Task: estimate the r2SCAN+U result for MnFeO5As (space group C2/c, #15).
Answer: max. atomic moment 4.22 μ_B, spontaneous magnetization 0.00 T and min(E_non-FM) − EFM -89.8 meV per magnetic atom

Q: What does DFT (r2SCAN) give for NbRhO4 (space group Imma, #74)?
A: The magnetization M is 0.00 μB/atom.

Q: What does G₀W₀@r2SCAN give for Bi2PtO2Br4 (space group C2/m) (start: r²SCAN)?
A: The minimum direct gap from r²SCAN-based G₀W₀ is 2.54 eV and the ΔEg (direct minus fundamental, G0W0 from r²SCAN) is 0.04 eV.

Q: What does DFT (r2SCAN) give for KFeTe2 (space group C2/m)?
A: The max. atomic moment is 3.34 μ_B, the spontaneous magnetization is 0.00 T and the min(E_non-FM) − EFM is -360.7 meV per magnetic atom.

Task: estimate the hybrid DFT (HSE06) result for TiReF8 (space group Cmmm).
Answer: atomic volume 13.2 Å³/atom

Task: estimate the r2SCAN+U result for potassium manganese fluoride (KMnF3) (space group Cmcm, #63).
Answer: magnetization M 0.00 μB/atom

Task: estimate the r2SCAN+U+rVV10 result for FeTl2LiCl6 (space group Fm-3m, #225).
Answer: max. atomic moment 4.06 μ_B, spontaneous magnetization 0.00 T and min(E_non-FM) − EFM -10.5 meV per magnetic atom

Q: What does DFT-PBE give for TmNaCs2F6 (space group Fm-3m, #225)?
A: The atomic volume is 19.1 Å³/atom.

When Al2Ca (Fd-3m) is measured, the volume is 21.49 Å³/atom (diffraction).
Task: estimate the DFT-PBE result for MgCu2-type Al2Ca.
Answer: atomic volume 21.4 Å³/atom

Task: estimate the DFT (r2SCAN) result for VTiLa2O6 (space group P21/c, #14).
Answer: computed band-gap energy 0.60 eV

Task: estimate the r2SCAN+U result for Cr3Lu5O12 (space group P1, #1) (remark: the magnetic order is undecided).
Answer: max. atomic moment 2.49 μ_B, spontaneous magnetization 0.43 T and min(E_non-FM) − EFM 0.0 meV per magnetic atom

Task: estimate the r2SCAN+rVV10 result for InTl4Br5 (space group R-3m, #166).
Answer: atomic volume 30.6 Å³/atom

Q: What does HSE06 with spin-orbit coupling give for rocksalt cadmium sulfide?
A: The Eg,dir − Eg (HSE06+SOC) is 1.48 eV and the decrease in the HSE06 bandgap on including SOC is 0.00 eV.

Task: estimate the r2SCAN+rVV10 result for PbCl2·2H2O (space group P1) (no spin).
Answer: computed Eg (direct) 4.64 eV

Task: estimate the DFT (r2SCAN) result for K2TlClF4 (space group P4/mmm).
Answer: atomic volume 17.8 Å³/atom

Q: What does hybrid DFT (HSE06) give for PbLiF3 (space group R3c, #161)?
A: The computed band-gap energy is 5.67 eV.